formula & space group & case & measured & functional & result \\
\hline
CuGa3As2Te2 & P-4m2 & -0.5% biaxial strain in the (110) plane & - & HISS & calculated lowest direct bandgap 1.320 eV; strain energy E$_{s}$ 0.420 meV per atom; half-trace of the in-plane stress tensor (compression negative) -0.528 GPa \\
Mg$_{3}$BeSe$_{2}$Te$_{2}$ & R3m & - & - & LDA+U & calculated lowest direct bandgap 1.555 eV \\
SnGe3Se3Te & Pm & -0.8% biaxial strain in the (001) plane & - & LC-ωPBE & calculated lowest direct bandgap 4.444 eV \\
In2Ga2Al3As7 & R3m & - & - & r²SCANh & calculated lowest direct bandgap 1.266 eV \\
Pb$_{2}$Hg$_{4}$Se$_{3}$S$_{3}$ & P1 & +3% isotropic strain within the (001) plane & - & evGW0@r²SCAN & calculated lowest direct bandgap 2.181 eV \\
Tl3In2Cl2Br3 & Cm & +1.2% biaxial strain in the (001) plane & - & DFT (r2SCAN) & calculated lowest direct bandgap 2.012 eV \\
NaSnAs & P6$_{3}$mc & - & smallest direct gap = 0.76 eV (powder, diffuse reflectance) & MN15 & calculated lowest direct bandgap 2.261 eV \\
SnGe3Si2N8 & R3m & - & - & hybrid DFT (HSE06) & calculated lowest direct bandgap 3.354 eV \\
Y$_{2}$ScInN$_{4}$ & Cmmm & -1.2% isotropic strain within the (001) plane & - & hybrid DFT (HSE06) & calculated lowest direct bandgap 1.873 eV \\
stannite-type Cu$_{2}$CdGeTe$_{4}$ & - & - & - & hybrid DFT (HSE06) & calculated lowest direct bandgap 0.749 eV \\
ordered AlAs$_{0.5}$Sb$_{0.5}$ & P$\bar{4}$m2 & +1.2% isotropic strain within the (001) plane & - & hybrid DFT (HSE06) & calculated lowest direct bandgap 1.348 eV; strain energy E$_{s}$ 2.318 meV per atom; half-trace of the in-plane stress tensor (compression negative) 1.180 GPa \\
Ga$_{3}$BP$_{3}$Sb & Amm2 & - & - & HSE12s+SOC & calculated lowest direct bandgap 1.424 eV \\